crystal  space group  case  theory  calculated VBM–CBM gap [eV]  expt.
Sc2Pd4ZnGa  P4/mmm  -  HSE06  0.00  -
WC-type NbN  P-6m2  -3% biaxial strain in the (10-10) plane  HSE06  0.00  unstrained NbN (Fm-3m): band gap 0 eV (a metal, no gap)
Zr$_{4}$CN$_{2}$O  P2/m  -  revTPSS  0.00  -
magnesium cadmium zinc telluride (MgCdZnTe$_{3}$)  P6$_{3}$mc  -  LDA  0.96  -